Simulation summary

At the RPBE level, Cr₂O₃ (space group No. 167) shows a volume of 10 Å³/atom. When it is measured, the volume is 9.64 Å³/atom (diffraction).
At the PET-OMat (a learned potential that was trained on PBE), at its own relaxed structure and not DFT's level, Zr₂Ag (space group No. 139) shows a volume of 22 Å³/atom. In the lab, it shows a volume of 21.08 Å³/atom (diffraction).
According to AM05, D022 VAl₃ has a volume of 14 Å³/atom.
According to PBE+D3, rhodochrosite (MnCO3) (space group R-3c) (remark: D3 may have made this false) has a volume of 10 Å³/atom. As measured, it has a volume of 10.29 Å³/atom (295 K, diffraction).
According to AM05, K3Ta2AsSe11 (space group Cc) has a volume of 29 Å³/atom. As measured, it has a volume of 27.78 Å³/atom (diffraction).
According to r2SCAN+rVV10, Ba₂TbNbO₆ (space group No. 87) has a volume of 15 Å³/atom. In the lab, it shows a volume of 15.19 Å³/atom (diffraction).
According to revTPSS, antifluorite Rb₂O (space group No. 225) has a volume of 26 Å³/atom. Experimentally, Rb2O (Fm-3m) has a volume of 25.52 Å³/atom (diffraction).
At the rev-vdW-DF2 level, Li2ZnGe (space group F-43m) shows a volume of 14 Å³/atom. When it is measured, the volume is 14.28 Å³/atom (diffraction).
According to optB86b-vdW, CsCl-type TmAu has a volume of 22 Å³/atom. When TmAu (Pm-3m) is measured, the volume is 21.73 Å³/atom (diffraction).
At the revPBE+D3 level, RbInS₂ (space group No. 15) shows a volume of 30 Å³/atom. Experiment gives RbInS2 (C2/c) a volume of 29.33 Å³/atom (diffraction).
According to r2SCAN+D4, ZrGeTe₄ (space group No. 36) has a volume of 30 Å³/atom. In experiments on ZrGeTe4 (Cmc21), the volume is 29.04 Å³/atom (150 K, diffraction).
According to PBE+D3, Mn5Si3O12 (space group Ia-3d) (remark: D3 may have made this false) has a volume of 10 Å³/atom. As measured, it has a volume of 10.40 Å³/atom (diffraction).
According to r2SCAN0, RbCuZrS₃ (space group No. 63) has a volume of 23 Å³/atom.
According to HSE06+D3, CuCrO2 (space group R-3m) has a volume of 11 Å³/atom. When CuCrO2 (R-3m) is measured, the volume is 10.91 Å³/atom (diffraction).
At the BEEF-vdW level, wurtzite BeO (space group No. 186) shows a volume of 7 Å³/atom. Experimentally, it has a volume of 6.90 Å³/atom (diffraction).
According to HSE06, paratellurite (TeO₂) has a volume of 15 Å³/atom. In the lab, it shows a volume of 14.70 Å³/atom (diffraction).
At the revPBE+D3 level, β-AgI shows a volume of 34 Å³/atom. Measurements on it find a volume of 34.03 Å³/atom (diffraction).
At the optB86b-vdW level, monoclinic TlGaSe₂ (remark: it relaxed far from the starting structure) shows a volume of 28 Å³/atom. In experiments on TlGaSe2 (C2/c), the volume is 28.00 Å³/atom (diffraction).
According to BLYP, antifluorite Be₂B has a volume of 8 Å³/atom. As measured, it has a volume of 8.49 Å³/atom (diffraction).
At the vdW-DF3-opt2 level, Ba₂YCu₄O₈ (space group No. 65) shows a volume of 13 Å³/atom. As measured, Ba2YCu4O8 (Cmmm) has a volume of 13.49 Å³/atom (295 K, diffraction).
At the PBE0 level, tetragonal zircon BiVO₄ shows a volume of 14 Å³/atom. Experimentally, BiVO4 (I41/amd) has a volume of 14.63 Å³/atom (diffraction).
According to revPBE, SrO₂ (space group No. 139) has a volume of 15 Å³/atom. As measured, SrO2 (I4/mmm) has a volume of 13.76 Å³/atom (diffraction).
At the r²SCAN level, lorándite TlAsS₂ shows a volume of 27 Å³/atom. Experiment gives it a volume of 25.73 Å³/atom (diffraction).
At the r2SCAN+D3 level, pyrite-type MnTe2 (space group Pa-3) (remark: D3 may have made this false) shows a volume of 27 Å³/atom. In the lab, it shows a volume of 27.89 Å³/atom (diffraction).
At the r2SCAN+D3 level, Pb4FeSb6S14 (space group P21/c) (remark: D3 may have made this false) shows a volume of 24 Å³/atom. In experiments on it, the volume is 24.14 Å³/atom (diffraction).
According to PBE0, Ba2B10O17 (space group P-1) (remark: it relaxed far from the starting structure) has a volume of 11 Å³/atom. In the lab, it shows a volume of 10.64 Å³/atom (296 K, diffraction).
At the PBE level, cristobalite-like BPO₄ shows a volume of 11 Å³/atom. As measured, it has a volume of 10.38 Å³/atom (diffraction).
At the AM05 level, Nd₃Ga₃Ge₂O₁₀S₃ (space group No. 190) shows a volume of 15 Å³/atom.
At the r2SCAN0 level, BaGd2CuO5 (space group Pnma) shows a volume of 14 Å³/atom. When it is measured, the volume is 14.16 Å³/atom (diffraction).
According to r2SCAN+rVV10, AsI₃ (space group No. 148) has a volume of 38 Å³/atom. Experimentally, it has a volume of 40.19 Å³/atom (diffraction).
According to PBEsol, rock-salt AgF has a volume of 15 Å³/atom. Experiment gives it a volume of 14.89 Å³/atom (diffraction).
At the rVV10 level, L21 Pd₂ZrAl shows a volume of 17 Å³/atom.